compound, symmetry, case, method, result, experimental value
MgAg2GeS2Se2, Fmm2, -, DFT (PBEsol), B0 59 GPa, -
Na2Li2SrP2 (sodium lithium strontium phosphide), R-3m, -, DFT (PBEsol), lattice constant a 4.422 Å; unit cell dimension c 25.33 Å; density 2.432 g/cm^3; mean distance to the closest neighbouring atom 2.751 Å, -
CsScSeTe, R3m, -, HSE06 hybrid DFT, computed minimum vertical band gap 2.064 eV, -
ordered Al0.75Ga0.25O, P1, -, r2SCAN meta-GGA, cell volume per atom 14.8 Å³ per atom, -
KVBr6 (potassium vanadium bromide), F-43m, -, DFT-LDA, E_form -1.27 eV per atom, -
Mg2GeO4 (magnesium orthogermanate), Imma, -, rigid-ion Morse (force field), B0 162 GPa, Mg2GeO4 (Pnma): bulk modulus = 120 GPa (Brillouin spectroscopy)
Os2O5 (osmium oxide), C2/m, -, optB86b-vdW, electronic density of states near the Fermi level (within about 0.2 eV) 0.353 states/eV per atom, -
BaCaHgF6 (barium calcium mercury fluoride), Imm2, -, SevenNet-l3i5 (machine-learned potential), E_form -3.09 eV per atom, -
In3V2NiSe6 (indium vanadium nickel selenide), P-62m, -, r2SCAN meta-GGA, magnetic moment 0.31 μ_B/atom, -
ScRhPt2, P4/mmm, -2% uniaxial strain along [100], HISS, computed band gap Eg 0.00 eV, -
TiW2Nb3C3 (titanium tungsten niobium carbide), R3, -, DFT (PBEsol), B0 256 GPa, -
Mg3Sc2Rh intermetallic, P4/mmm, -, r2SCAN meta-GGA, density 3.518 g/cm^3; mean distance to the closest neighbouring atom 2.943 Å; lattice constant a 3.219 Å; unit cell dimension c 12.10 Å; average distance from the Rh site to its 8 nearest neighbors 2.776 Å, -